Crystal & Symmetry & Case & measured & Functional & Calculated largest spacing between adjacent energy levels near the Fermi level [eV] & Calculated highest occupied to lowest unoccupied eigenvalue gap [eV] \\
\hline
Pb3Se2Te & No. 164 & neutral vacant Pb site (next to 6 Se), 24 atoms/cell & - & HSE06 & 0.900 & 0.000 \\
hexagonal cadmium telluride & - & - & CdTe (P63mc): band gap = 1.47 eV (film, UV-Vis absorption) & B1WC & 1.721 & 1.721 \\